Simulation summary

[DFT-r2SCAN] (111)-oriented intermetallic AgCd3 surface (No. 139): E_surf = 0.55 J m⁻²
[r²SCAN0] AlSnF5 (aluminum tin fluoride) (No. 19): mean atomic volume = 13.5 Å^3/atom
[DFT-r2SCAN] Ca4LuO(BO3)3 (LuCOB) (No. 8): shear modulus G = 46 GPa, E = 121 GPa
[r²SCAN, for the best-conducting or the mean polarisation] CaAl (Cmcm) (remark: above a zero of ε1 at 4.30 eV that is too damped to count): lowest plasmon energy (best-conducting or mean polarization) = 11.80 eV
[DFT-r2SCAN] NiZnAl4 (P4/nbm), (001) surface, no spin: E_vac − E_F = 4.32 eV
[r²SCANh] intermetallic RbSnBi (No. 20): mean atomic volume = 39.6 Å^3/atom
[DFT-HSE06] Sr2TiTa2MoO12 (No. 143): optical permittivity ε_opt = 3.74, wavenumber of the lowest optical phonon at the Γ point = 37 cm-1, highest zone-centre vibrational frequency including the LO shift = 856 cm-1
[DFT-r2SCAN] NaSr3Ta4O12 (Im-3): mean atomic volume = 12.9 Å^3/atom
[DFT-r2SCAN] alpha-gadolinium metaborate (remark: the magnetic order is undecided): maximum atomic magnetic moment μ_max = 6.88 μ_B, magnetic polarization J = 0.83 T, energetic preference for ferromagnetism over the lowest-lying alternative ordering = 0.0 meV per magnetic atom
[Meep, on r²SCAN with the gap of VASP's r²SCAN] Pd5Au2O8 (palladium gold oxide) (No. 12), gap: own, wavelength: 193, period: 100, width: 30, height: 150: wire-grid extinction ratio (ER) at λ = 193 nm = 24.7 dB, wire-grid transmittance T at λ = 193 nm = 28 %
[DFT-r2SCAN] intermetallic La6YCd (No. 155): enthalpy of formation = -0.07 eV/atom
[DFT-r2SCAN] YSc2Zr2N5 (yttrium scandium zirconium nitride) (No. 12): superconducting gap variation across the Fermi surface (r2SCAN, SOC-corrected where applicable) = 98 %, London magnetic penetration depth of the defect-free crystal (r2SCAN plus any SOC correction) = 43 nm, r2SCAN superconducting coherence length in the clean limit, including any spin-orbit correction = 839 nm, λ⟨ω²⟩ (r2SCAN, with any SOC correction) = 858 meV², logarithmic average phonon frequency ω_log = 38.9 meV
[r²SCAN+rVV10] SnBi4Sb4Se (I4): average 400–700 nm optical absorption per particle volume for a small spherical nanoparticle in water = 6.6 μm² per μm³
[DFT-r2SCAN] Zn2Ge3O8 (P4332): magnetization M = 0.00 μB/atom
[DD-r²SCANH with spin-orbit coupling] CsTe2O6 (No. 166): theoretical energy gap = 1.92 eV [observed: band gap 1.36 eV (powder, diffuse reflectance)]
[DFT-r2SCAN] TiVB2 (titanium vanadium boride) (No. 11): mean atomic volume = 9.7 Å^3/atom